First-principles data

We ran DFT (PBEsol) on BaCrSb2 (I4/mmm) (at 1.5 GPa) and found that its lattice constant a is 4.279 Å, its lattice constant c is 24.36 Å, its density is 6.446 g/cm³, its mean distance to the nearest neighbour is 2.959 Å, its shortest distance from Ba to its first shell of neighbours is 3.449 Å and its longest distance from Ba to its first shell of neighbours is 4.279 Å.
When Cd$_2$SeTe (R$\bar{3}$m) (uniaxial strain ∥ [0001]: -1.2%) is calculated with DFT (PBEsol), the lattice constant a is 4.109 Å, the lattice constant c is 20.19 Å, the density is 7.278 g/cm³, the mean distance to the nearest neighbour is 2.876 Å, the shortest distance from Cd to its first shell of neighbours is 2.842 Å and the longest distance from Cd to its first shell of neighbours is 2.978 Å.
When fluorite-type PtAl$_2$ (under biaxial strain of +2% in the (001) plane) is calculated with PET-OMAD-S (machine-learned potential) (remark: without LO-TO splitting), the highest zone-center phonon is 310 cm⁻¹.
When an isolated sheet of TiSn$_2$S$_6$ is calculated with LAK (remark: doubtful: it includes the strain energy of another functional's geometry), the formation energy is -0.8 eV per atom.
We ran DFT (LDA) on Ba3Ti2SnO9 (Cmmm) (at 10 GPa) (remark: doubtful) and found that its electron effective mass is 1.20 electron masses.
When Pt$_3$GeSi (Cmcm) (under biaxial strain of -2% in the (001) plane) is calculated with DFT (PBE), the volume is 16 Å³ per atom.
When GaAlAsSb (P3m1) (under biaxial strain of -1.6% in the (0001) plane) is calculated with DFT (PBE), the energy relative to the unstrained cell is 5.901 meV/atom and the mean in-plane stress, positive in tension is -2.217 GPa.
When MgMn$_3$Zn$_4$O$_8$ (Cm) is calculated with DFT (r2SCAN), the largest spin moment on one atom is 4.440 μB.
When CuAuTe (Cmcm) is calculated with DFT (PBEsol), the density is 9.904 g/cm³, the mean distance to the nearest neighbour is 2.563 Å, the lattice constant a is 4.350 Å, the lattice constant b is 8.853 Å, the lattice constant c is 6.758 Å and the mean distance from the Cu site to its 6 nearest neighbours is 2.664 Å.
We ran DFT (r2SCAN) on Sc$_5$InN$_6$ (Cmmm) (under biaxial strain of +2% in the (100) plane) (remark: doubtful) and found that its hole mass (harmonic mean over directions) is 0.370 m_e and its energy relative to the unstrained cell is 11.06 meV/atom.
We ran DFT (PBE) on CaAgAs (P6$_3$/mmc) and found that its volume is 23 Å³ per atom. Experiment gives CaAgAs (P-62m) a volume of 21.32 Å³/atom (diffraction).
We ran DFT (r2SCAN) on Ni$_2$CuSn (F$\bar{4}$3m) (P = 4.5 GPa) and found that its volume is 13 Å³ per atom. As measured, Ni2CuSn (Fm-3m) at ambient pressure has a volume of 13.05 Å³/atom (diffraction).
When Sn$_2$SeTe (R$\bar{3}$m) is calculated with PET-OMAD-S (machine-learned potential), the volume is 29 Å³ per atom.
When HfZrS2Se2 (C2) (C2 order with 67% unlike pairs) is calculated with DFT (r2SCAN), the computed band gap is 2.0 eV.
We ran DFT (r2SCAN) on BaTiSi$_3$O$_9$ (P$\bar{6}$c2) (under biaxial strain of -0.5% in the (10$\bar{1}$0) plane) and found that its lattice constant c is 9.759 Å, its density is 3.672 g/cm³, its mean distance to the nearest neighbour is 1.720 Å, its shortest distance from Ba to its first shell of neighbours is 2.755 Å, its longest distance from Ba to its first shell of neighbours is 2.768 Å and its strain normal to the (10-10) plane is 0.384 %. In experiments on unstrained BaTiSi3O9 (benitoite, P-6c2), a = 6.64, c = 9.795 Å and the density is 3.688 g/cm³ (single crystal, calculated from X-ray cell).
We ran DFT (LDA) on Cs$_6$OCl$_4$ (R$\bar{3}$c) (under biaxial strain of +1% in the (0001) plane) and found that its computed smallest direct gap is 1.792 eV.